Calculated properties

CoS2 (Pa-3)
functional: AM05
density of states within about 0.4 eV of the Fermi level: 0.752 states/eV per atom
spin polarisation near the Fermi level: 2.44 %
largest spin moment on one atom: 0.177 μB
measured: ordered moment = 0.9 μB (pyrite type, for Co, neutron diffraction and NMR)

YGaO3 (C2/m), (001) surface, 18.1 Å film
functional: HSE06@PBE
ionization potential: 7.90 eV

WRh3 (P63/mmc)
functional: DFT-LDA
density of states within about 0.2 eV of the Fermi level: 0.740 states/eV per atom

MgCd3Zn2O6 (P3m1)
functional: GGA-PBEsol
formation energy: -1.41 eV per atom

ullmannite (nickel antimonide sulfide), (001) facet, 6.0 Å thick film
functional: GGA-PBE
work function: 4.55 eV

B2 nickel monoaluminide (110) (Pm-3m), 6.1 Å thick film
functional: revPBE
work function: 4.63 eV
measured: work function = 4.8 eV (single crystal, (110) face)

Ga3AlN4 (Cm)
functional: DFT-LDA
volume: 10.9 Å³ per atom

wurtzite aluminium phosphide (10-10), 13.3 Å thick film
functional: PET-OMAD-S+D3(BJ) (machine-learned potential)
surface energy: 1.17 J/m²

AgPb (110) (Pm-3m), 7.8 Å thick film
functional: revPBE
remark: doubtful: it includes the strain energy of another functional's geometry
surface energy: 0.33 J/m²

niobium monophosphide (110) (I41md), 3.5 Å thick film
functional: HSE03
calculated band gap: 0.00 eV
measured: bulk NbP (I41md): band gap = 0 eV (a metal, no gap)

zinc germanium dinitride (R-3m)
functional: r²SCAN
calculated band gap: 1.25 eV
measured: ZnGeN2 (Pna21): band gap = 3.4 eV (direct)

ScGa2AlO6 (R3), magnesium-for-gallium substitution (site 2 of 2), 1 out of 8
functional: GGA-PBE
substitution energy: 0.23 eV

Bi2InSbTe6, neutral Bi vacancy (site 1 of 2) in a sheet, 20-atom cell
functional: PBEsol+D3(BJ)
remark: doubtful
work function: 5.30 eV

YFe2Si2 (100) (I4/mmm), 7.8 Å thick film
functional: GGA-PBEsol
remark: doubtful
work function: 4.45 eV

α-mercury(II) iodide, atomically thin sheet, 2L
functional: r2SCAN+D3(BJ)
hole mass (harmonic mean over directions): 0.767 m_e

orthorhombic PtSi (Pnma), (010) surface, 5.4 Å film
functional: GGA-PBEsol
work function: 4.86 eV
measured: PtSi (Pnma): work function = 5.4 eV (300 K)